Within PBEsol, BSiGeAs (I212121) (superlattice, 1/1 stacking) is found to have a mean atomic volume of 17 Å³ per atom.

Experimentally, IrGe (Pnma) has a volume of 15.37 Å³/atom (diffraction). Within PET-MAD-S 1.6 (machine-learned potential), IrGe (Pnma) is found to have a mean atomic volume of 16 Å³ per atom.

Within PBEsol, TaTi (P4/nmm) (superlattice, 2/2 stacking) is found to have a mean atomic volume of 17 Å³ per atom.

ordered Sn0.5Si0.5O2 (I41/a) was studied in LDA, where its mean atomic volume equals 10 Å³ per atom.

Within optB88-vdW, Rb2Pt3Se2S2 (Fmm2) (1 + 1 superlattice) is found to have a mean atomic volume of 26 Å³ per atom.

Within PET-OMat-S+D3(BJ) (machine-learned potential), ZnCd5Se2Te4 (P3m1) is found to have a mean atomic volume of 32 Å³ per atom.

Within PBEsol, HfZrNi2Au2Al2 (P3m1) (superlattice, 1/1 stacking) is found to have a mean atomic volume of 16 Å³ per atom.

Mg4CoCu3 (P4/mmm) was studied in PET-OMat-S (machine-learned potential), where its mean atomic volume equals 15 Å³ per atom.

Zr2Sn2S5Se2Te (P3m1) (superlattice, 2/2 stacking) was studied in r2SCAN+D3(BJ), where its mean atomic volume equals 25 Å³ per atom.

Within PBEsol, CrMnAsP (Pm) (superlattice, 1/1 stacking) is found to have a mean atomic volume of 13 Å³ per atom.

Within r2SCAN, AgCu3Au3In (P3m1) (2 + 2 superlattice) is found to have a mean atomic volume of 16 Å³ per atom.

CrWNi6 (P4/mmm) (1 + 1 superlattice) was studied in PBEsol, where its mean atomic volume equals 11 Å³ per atom.

Sr4BiSbBr2 (P2/m) (superlattice, 1/1 stacking) was studied in PBEsol+D3, where its mean atomic volume equals 35 Å³ per atom.

Mn3Fe3Co2 (P21/m) (superlattice, 2/2 stacking) was studied in PET-OMat-S (machine-learned potential), where its mean atomic volume equals 10 Å³ per atom.

In experiments on Ti2Cu3 (I4/mmm), the volume is 13.77 Å³/atom (diffraction). Within MACE-MPA-0 (machine-learned potential), Ti2Cu3 (I4/mmm) is found to have a mean atomic volume of 14 Å³ per atom.

BaSrMg2O8 (C2) (superlattice, 1/1 stacking) was studied in MACE-MPA-0 (machine-learned potential), where its mean atomic volume equals 13 Å³ per atom.

In the lab, ZnSe (F-43m) shows a volume of 22.76 Å³/atom (diffraction). Within PBEsol, B1 zinc selenide is found to have a mean atomic volume of 18 Å³ per atom.

Within r2SCAN, Ba4Sr6PdPt (Pmmn) (2 + 2 superlattice) is found to have a mean atomic volume of 51 Å³ per atom.

Fe3CoAl4 (P4/mmm) was studied in PBEsol, where its mean atomic volume equals 11 Å³ per atom.

BaSr2SnO (P4/mmm) was studied in PBEsol, where its mean atomic volume equals 28 Å³ per atom.

Within PBEsol, La2VWN4 (Pmmm) (superlattice, 3/3 stacking) is found to have a mean atomic volume of 14 Å³ per atom.

Within r2SCAN, ordered Ta1.5Nb1.5Zn (R32) (superlattice, 1/1 stacking) is found to have a mean atomic volume of 17 Å³ per atom.

Within PBEsol, CoAlGe (P4/nmm) is found to have a mean atomic volume of 14 Å³ per atom.

Hf2IrPdSi2 (P21/c) (superlattice, 2/2 stacking) was studied in PBEsol, where its mean atomic volume equals 16 Å³ per atom.